Simulation summary

AuCu3-type YPd3; DFT-PBEsol; volume: 16.7 Å³/atom; vs observed: volume 16.83 Å³/atom (diffraction)
LuZrCN [P4/mmm, tetragonal]; DFT-r2SCAN; volume: 13.2 Å³/atom
Cr2Rh2N [R-3m]; r2SCAN+rVV10; volume: 11.4 Å³/atom
CaLa5Se8 [I-4, tetragonal]; r2SCAN+rVV10; volume: 26.4 Å³/atom
Ta3O8 [Pmma, orthorhombic]; DFT-r2SCAN; volume: 13.4 Å³/atom; vs observed: volume 13.02 Å³/atom (diffraction)
BiCd2AlO6 [P2_1/c, monoclinic]; r2SCAN+rVV10; volume: 11.4 Å³/atom
Ag16In7GaAl8Se32 [I-4, tetragonal]; HSEsol; volume: 25.4 Å³/atom
AgCdInSe3 [I-42d, tetragonal]; r2SCAN+rVV10; volume: 27.9 Å³/atom
Hf3Te4 [C2/m, monoclinic]; r2SCAN+rVV10; volume: 26.3 Å³/atom
SnGe3Te4 [R3m, rhombohedral]; r2SCAN+rVV10; volume: 28.8 Å³/atom
magnesium indium sulfide (MgIn2S4) [P4_122, tetragonal]; r2SCAN+rVV10; volume: 22.0 Å³/atom; vs observed: MgIn2S4 (Fd-3m): volume 21.80 Å³/atom (diffraction)
SrLuCuS3 [Cmcm, orthorhombic]; r2SCAN+rVV10; volume: 20.8 Å³/atom; vs observed: volume 21.15 Å³/atom (298 K, diffraction)
ScHf6N [C2/c]; DFT-r2SCAN; volume: 20.1 Å³/atom
RhIr3 [P-6m2, hexagonal]; DFT-r2SCAN; volume: 14.1 Å³/atom
Y3GaO6 [P-1], no spin; DFT-r2SCAN; volume: 13.1 Å³/atom
Y3In5S12 [P2_1/m, monoclinic]; DFT-r2SCAN; volume: 22.6 Å³/atom
ScZr3 [Pm-3m, cubic]; r2SCAN+rVV10; volume: 23.2 Å³/atom
CaZn4 [I4/mmm, tetragonal]; DFT-r2SCAN; volume: 18.5 Å³/atom
Cs2Sb3Te6 [C2/m]; r2SCAN+rVV10; volume: 40.3 Å³/atom
Ag8Ga7AlO16 [R-3m]; DFT-HSE06; volume: 11.9 Å³/atom
Cu8Mg16In7TaSe32 [P1, triclinic]; r2SCAN+rVV10; volume: 25.1 Å³/atom
KAu3Ge [P4/nmm, tetragonal]; DFT-r2SCAN; volume: 22.8 Å³/atom
ErNi6Ge4 [P-6m2]; DFT-r2SCAN; volume: 13.3 Å³/atom
Li2Zn5Si5O16 [P1]; r2SCAN+U; volume: 12.1 Å³/atom